DFT results

ZnGePAs [Cc]; r²SCAN; mean atomic volume 21.2 Å³ per atom
NbIr2 [P-1]; GGA-PBEsol; mean atomic volume 15.1 Å³ per atom
TaTiMoPt [I4/mmm]; HSEsol; mean atomic volume 15.7 Å³ per atom
Ba5SrS4O2 [C2/m]; GGA-PBEsol; mean atomic volume 27.2 Å³ per atom
Ca<sub>2</sub>AuCu<sub>4</sub>As<sub>3</sub> [P-4m2]; SevenNet-0 (machine-learned potential); mean atomic volume 18.0 Å³ per atom
TiNi<sub>2</sub>Ga [P4/mmm]; GGA-PBEsol; mean atomic volume 12.6 Å³ per atom [measured: TiNi2Ga (Fm-3m): volume 12.71 Å³/atom (diffraction)]
Sc<sub>2</sub>AsSb [C2/m]; r2SCAN+SOC; mean atomic volume 22.8 Å³ per atom
SrMgAg<sub>2</sub>Zn<sub>2</sub> [P-3m1]; r²SCAN; mean atomic volume 21.7 Å³ per atom
CaSn2S5 [P-1]; r²SCAN; mean atomic volume 24.6 Å³ per atom
MgHgZn<sub>2</sub>Se<sub>2</sub>S<sub>2</sub> [Cm]; SevenNet-l3i5 (machine-learned potential); mean atomic volume 24.3 Å³ per atom
W<sub>4</sub>Ru<sub>3</sub>Co [Fmmm]; GGA-PBEsol; mean atomic volume 14.1 Å³ per atom
Mg<sub>2</sub>Cd<sub>3</sub>Te<sub>5</sub> [I-4m2]; HSE06; mean atomic volume 34.7 Å³ per atom
In2O3 [R-3]; PET-OMAD-S (machine-learned potential); mean atomic volume 13.6 Å³ per atom [measured: In2O3 (R-3c): volume 12.61 Å³/atom (diffraction)]
Ag<sub>12</sub>InAu<sub>3</sub> [Im-3m]; GGA-PBEsol; mean atomic volume 16.9 Å³ per atom
CuI<sub>2</sub>Br [P2<sub>1</sub>/m]; r²SCAN; mean atomic volume 32.7 Å³ per atom
Ca<sub>2</sub>RhF<sub>8</sub> [C2/m]; HSE06; mean atomic volume 13.6 Å³ per atom
rock-salt vanadium nitride; SCAN; mean atomic volume 8.6 Å³ per atom [measured: volume 8.82 Å³/atom (293 K, diffraction)]
ZnCdGa [P4/nmm]; GGA-PBEsol; mean atomic volume 18.2 Å³ per atom
B-type lutetium oxide; r2SCAN+D3(BJ)-ATM; mean atomic volume 12.8 Å³ per atom [measured: Lu2O3 (I213): volume 13.94 Å³/atom (diffraction)]
palladium sulfide [P4<sub>2</sub>/mmc]; r²SCAN; mean atomic volume 18.9 Å³ per atom [measured: PdS (P42/m): volume 17.08 Å³/atom (diffraction)]
Sc<sub>2</sub>Y<sub>2</sub>As<sub>2</sub>BiSb [Pm]; HSE06; mean atomic volume 25.2 Å³ per atom
Ni<sub>5</sub>Cu<sub>3</sub>Au [Imm2]; GGA-PBEsol; mean atomic volume 11.4 Å³ per atom
BaSrSi<sub>3</sub> [Amm2]; PET-OMat-S (machine-learned potential); mean atomic volume 26.4 Å³ per atom
NiPtBi2 [P-3m1]; PET-OMat-S (machine-learned potential); mean atomic volume 21.7 Å³ per atom
Ba<sub>3</sub>ZnNi<sub>2</sub>O<sub>6</sub> [C2]; r²SCAN; mean atomic volume 16.6 Å³ per atom
Pt5Ag6 [C2/m]; PET-OMAD-S (machine-learned potential); mean atomic volume 15.8 Å³ per atom
Sc<sub>5</sub>MnCu<sub>4</sub> [P4/mmm]; r²SCAN; mean atomic volume 17.4 Å³ per atom
zircon-type dysprosium arsenate; GGA-PBEsol; mean atomic volume 13.1 Å³ per atom [measured: volume 13.10 Å³/atom (diffraction)]
AcAt3 [P63/m]; r²SCAN; mean atomic volume 46.9 Å³ per atom
Fe<sub>2</sub>Sb<sub>2</sub>SeS [P-1]; r²SCAN; mean atomic volume 17.2 Å³ per atom
LaPt<sub>4</sub>CuGa<sub>2</sub> [C2/m]; PET-OMat-S (machine-learned potential); mean atomic volume 17.8 Å³ per atom
Cd<sub>2</sub>Zn<sub>3</sub>S<sub>2</sub>Se<sub>3</sub> [R3m]; HSE06; mean atomic volume 24.1 Å³ per atom